Calculated properties

Within r2SCAN with HSE06 band edges, Gd on Ti's site in Al4TiO8 in C2/m (in the growth that favours it most) (remark: further charges may be stable) is found to have an E_form (E_F at midgap) of 3.35 eV. MnTl2LiI6 in P-1 was studied in r2SCAN, where its Curie temperature T_C equals 44 K, its mean-field estimate of the ordering temperature equals 56 K, its Weiss temperature θ_W equals 56 K and its magnon band width equals 13 meV. Within r2SCAN with HSE06 band edges, Nb_Ti in TiAl2MgO6 in R3 (in the growth environment that most promotes this defect) (remark: further charges may be stable) is found to have an E_form (E_F at midgap) of -0.51 eV. Within r2SCAN with HSE06 band edges, W_As in Ba3As2O8 in R-3m (in the growth environment that most promotes this defect) is found to have a defect formation energy ΔH_D,q (q = +1, E_F = E_V) of -3.37 eV, a defect formation energy ΔH_D,q (q = 0, E_F = E_V) of 1.62 eV and a defect formation energy ΔH_D,q (q = -1, E_F = E_V) of 6.86 eV. IrLaGe2 in Cmcm was studied in r2SCAN, where its absolute value of eQV_zz/h at the iridium nucleus equals 79.6 MHz and its highest Ir NQR frequency equals 43.0 MHz. Within r2SCAN, Ga2IrNi3 in P2/m is found to have a main component V_zz of the EFG tensor at Ir of -6.87 ×10²¹ V/m², an EFG asymmetry (Ir) of 0.28, an absolute value of eQV_zz/h at the iridium nucleus of 136 MHz and a highest Ir NQR frequency of 68.7 MHz. Within r2SCAN+rVV10, AuCuTe in C2/m is found to have an absolute value of eQV_zz/h at the gold nucleus of 195 MHz and a highest Au NQR frequency of 105 MHz. Ca4CuAuN2 in Amm2 was studied in r2SCAN, where its main component V_zz of the EFG tensor at Au equals -20.4 ×10²¹ V/m² and its EFG asymmetry (Au) equals 0.42. Within r2SCAN, In2NiBa8 in C2/m is found to have a total magnetic moment per atom of 0.00 Bohr magnetons per atom. TiMn3S6 in R3 was studied in r2SCAN, where its single-axis rms displacement u_rms (Mn, 298 K) equals 0.093 Å, its single-axis rms displacement u_rms (Ti, 298 K) equals 0.098 Å and its single-axis rms displacement u_rms (S, 298 K) equals 0.095 Å. Within r2SCAN with spin–orbit coupling, MoS2 in P63/mmc is found to have a Seebeck coefficient along a at zero doping and T = 600 K of -494 uV/K. Within r2SCAN with HSE06 band edges, Ba_i in BaTeO3 in P21/m (in the growth environment that most promotes this defect) (remark: further charges may be stable) is found to have a defect formation energy ΔH_D,q (q = +2, E_F = E_V) of -1.41 eV. alpha-quartz-type FePO4 (300 K) was studied in r2SCAN+U, where its percent 4-phonon contribution to τ⁻¹ of heat-carrying phonons equals 7 and its coherence contribution to lattice thermal conductivity in percent equals 11. Within r2SCAN+rVV10, Pu2NpK2S6 in C2/m is found to have a Np magnetic moment of 3.07 μ_B and a Pu magnetic moment of 4.68 μ_B. Ba2GeAs2 in P21/c was studied in r2SCAN with spin–orbit coupling (remark: The undoped crystal's own electrons and holes change the coefficient by 10 μV/K or more up to 10¹⁸ per cm³ at 600 K and up to 10¹⁹ at 900 K, and the second set's often at heavier doping and lower temperature too. Those values, of which some even have their sign reversed, hang on the gap, and on giving electrons and holes the same relaxation time. r2SCAN usually makes a gap too narrow. HSE06 gives these bands a gap of 0.91 eV), where its S (undoped, highest-σ direction, 300 K) equals -833 uV/K and its intrinsic thermopower along the second most conductive direction at 300 K equals -411 uV/K. Within r2SCAN, AuZrHfN in Cmcm is found to have a main component V_zz of the EFG tensor at Hf of -3.09 ×10²¹ V/m², an EFG asymmetry (Hf) of 0.66, an absolute value of eQV_zz/h at the hafnium nucleus of 252 MHz and a highest Hf NQR frequency of 51.4 MHz. CoCa2 in I4/mmm was studied in r2SCAN with spin–orbit coupling, where its magnetocrystalline anisotropy energy per unit volume equals -0.27 MJ/m³ and its E_MCA equals -0.14 meV per magnetic atom. Hg2KO2I in P6222 was studied in r2SCAN+rVV10, where its main component V_zz of the EFG tensor at Hg equals -63.4 ×10²¹ V/m², its EFG asymmetry (Hg) equals 0.05, its absolute value of eQV_zz/h at the mercury nucleus equals 594 MHz and its highest Hg NQR frequency equals 297 MHz. BiAu2La5 in I4/mcm was studied in r2SCAN, where its main component V_zz of the EFG tensor at Au equals -6.51 ×10²¹ V/m², its EFG asymmetry (Au) equals 0.98, its absolute value of eQV_zz/h at the gold nucleus equals 86.1 MHz and its highest Au NQR frequency equals 49.4 MHz. sodalite-type Al6Ca4O12Te was studied in r2SCAN, where its largest component of the Pockels tensor equals 0.20 pm/V and its (n³r)_max equals 1.01 pm/V. Within r2SCAN with spin–orbit coupling, SnAs4Se7 in P-3m1 (remark: The undoped crystal's own electrons and holes change the coefficient by 10 μV/K or more up to 10¹⁸ per cm³ at 300 K, up to 10¹⁹ at 600 K and up to 10²⁰ at 900 K, and the second set's often at heavier doping and lower temperature too. Those values, of which some even have their sign reversed, hang on the gap, and on giving electrons and holes the same relaxation time. r2SCAN usually makes a gap too narrow. HSE06 gives these bands a gap of 0.42 eV) is found to have an intrinsic Seebeck coefficient at 900 K of -57 uV/K. Within r2SCAN, SnRuCoZr in F-43m is found to have a first (lowest) plasmon energy of 16.06 eV. Within r2SCAN+U, AlAu2NiO6 in C2/c is found to have a main component V_zz of the EFG tensor at Au of 12.9 ×10²¹ V/m² and an EFG asymmetry (Au) of 0.71. SrMo3O14P2 in P21/m (600 K) was studied in r2SCAN+U, where its median phonon group velocity (heat-carrying modes, minimum-κ direction) equals 2.0 km s⁻¹ and its median lifetime of the phonons responsible for heat conduction along the hardest heat-flow direction equals 4.8 ps. Al_Mg in Mg2SiO4 in Cmc21 (4a site at x = 0, y = 0.36, z = 0.17, growth conditions giving the lowest defect formation energy) was studied in r2SCAN with HSE06 band edges (remark: further charges may be stable), where its E_form (E_F at midgap) equals -0.13 eV. AlGaNiFe in F-43m was studied in r2SCAN with spin–orbit coupling, where its Fe orbital magnetic moment (spin quantization axis along c) equals 0.034 μ_B and its Fe orbital moment for magnetization along the a axis equals 0.037 μ_B. Experimentally, Cu2MgSiS4 (Pmn21) has a band gap of 3.2 eV (powder, UV/Vis/NIR diffuse reflectance). Cu2MgSiS4 in Pmn21 (on the r2SCAN structure) was studied in G₀W₀@PBE, where its theoretical energy gap equals 3.16 eV. VCoRu2 in P4/mmm was studied in r2SCAN, where its Weiss temperature θ_W equals 192 K. Within HSE06 with spin–orbit coupling, RhTiAs in F-43m is found to have a relaxation-time-normalized electrical conductivity of the undoped crystal at 900 K of 0.00094 ×10¹⁸ per Ω m s. the junction between MgS and ZnS0.6875Te0.3125 (substrate: ZnSe(001)) was studied in HSE06 with spin–orbit coupling (remark: the hole barrier from the first layer into the second missed its lab check), where its conduction band offset (ZnS0.6875Te0.3125 relative to MgS) equals -0.407 eV. O_i in R-Nb2O5 in C2/m (in the growth environment that most promotes this defect) was studied in r2SCAN with HSE06 band edges (remark: further charges may be stable), where its defect formation energy ΔH_D,q (q = +3, E_F = E_V) equals -1.21 eV, its defect formation energy ΔH_D,q (q = +2, E_F = E_V) equals -0.11 eV, its defect formation energy ΔH_D,q (q = +1, E_F = E_V) equals 0.97 eV and its defect formation energy ΔH_D,q (q = 0, E_F = E_V) equals 1.80 eV. AgPd2Y5 in I4/mcm was studied in r2SCAN, where its main component V_zz of the EFG tensor at Pd equals -5.18 ×10²¹ V/m², its EFG asymmetry (Pd) equals 0.20, its absolute value of eQV_zz/h at the palladium nucleus equals 82.7 MHz, its highest Pd NQR frequency equals 24.6 MHz, its main component V_zz of the EFG tensor at Ag equals 1.53 ×10²¹ V/m² and its EFG asymmetry (Ag) equals 0.00.